First-principles data

| formula | space group | system | method | volume [Å³/atom] | experiment |
|---|---|---|---|---|---|
| TaMoSe2Te2 | P3m1 | (0001)-plane biaxial strain: +2.4% | rev-vdW-DF2 | 24.6 | - |
| simple cubic elemental bismuth | Pm-3m | P21/m starting geometry | PBE | 35.2 | Bi (R-3m): volume 34.99 Å³/atom (4 K, diffraction) |